First-principles data

compound; space group; method; remark; mean atomic volume [Å3/atom]; lab value
AsI₃; R3̄, no. 148; rVV10; it relaxed far from the starting structure; 37.9; volume 40.19 Å³/atom (diffraction)
ThOS; P4/nmm, no. 129; optB88-vdW; -; 17.9; volume 17.62 Å³/atom (100 K, diffraction)